{"formula": "S2Zr5 (30-1)", "sg": "C2/c", "xc": "r²SCAN", "WF [eV]": 3.5}
{"formula": "NdTiGe", "sg": "P4/nmm", "xc": "PBEsol", "remark": "4f moments left out; the magnetic order is undecided", "highest magnetic moment on any atom [μ_B]": 0.23, "saturation magnetization [T]": 0.02, "modulus of the electron spin polarization P(EF) [%]": 7, "energy of the lowest non-ferromagnetic order relative to the ferromagnetic state [meV per magnetic atom]": 4, "observed": "ordered moment 2.48 μB (for Nd, at 2 K, by neutron diffraction, on a powder)"}
{"formula": "PrCoSi", "sg": "P4/nmm", "xc": "PBEsol+DMFT at 600 K with a fixed double counting, paramagnetic", "remark": "4f levels left out; 4f moments left out", "paramagnetic DMFT band gap [eV]": 0.0, "ratio of the DMFT effective mass to the band mass": 1.59, "Sommerfeld constant per formula unit calculated within DMFT [mJ/(mol K²)]": 11.0, "maximum instantaneous local moment along a single axis (DMFT) [μ_B]": 1.42, "largest long-lived local moment of the paramagnet along a single axis from dynamical mean-field theory [μ_B]": 0.32}
{"formula": "Fe8Hf3Mn", "sg": "R3m", "xc": "r²SCAN", "shear modulus μ [GPa]": 93, "Young's modulus of elasticity [GPa]": 233}